Calculated properties

Compound, Space group, Case, experiment, Theory, Remark, Result
Hf2CS MAX phase, -, -, -, revTPSS, -, density of states within about 0.2 eV of the Fermi level 0.180 states/eV per atom
trizinc divanadate, "P-1, No. 2", at 5 GPa, -, Hartree-Fock, -, volume 12.1 Å³ per atom
wurtzite indium(III) arsenide, -, -3% (0001) biaxial strain, "InAs (P63mc): thermal conductivity 14 W/(m K) (nanostructure, 70 nm, along c, 295 K, 3-omega on suspended single nanowires)", PET-OMAD-S (machine-learned potential), -, mean lattice thermal conductivity at 300 K 16.50 W/(m K); lattice thermal conductivity across the c axis at 300 K 15.28 W/(m K); lattice thermal conductivity along the c axis at 300 K 18.95 W/(m K); mean lattice thermal conductivity at 300 K with a single isotope of each element 16.52 W/(m K)
MoCdInF6, P312, -, -, PET-OMat-S (machine-learned potential), without LO-TO splitting, highest zone-center phonon frequency 460 cm⁻¹
Al3Ti4, "P6/mmm, No. 191", "[1-100], [0001] shear strain component = +3%", -, DFT (r2SCAN), without LO-TO splitting, highest zone-center phonon frequency 502 cm⁻¹
CdMg3O4, "R-3m, No. 166", lattice fixed to that of Mg3ZnO4, -, HSE06+BSE, -, binding energy of the lowest direct exciton 0.767 eV; refractive index at 589 nm with excitons 1.885
tetrafluoroethene, "P21/c, No. 14", at 4 GPa, -, DFT (LDA), -, volume 9.3 Å³ per atom
SnPd5, "C2/m, No. 12", -, -, hybrid DFT (HSE06), -, density of states within about 0.2 eV of the Fermi level 0.348 states/eV per atom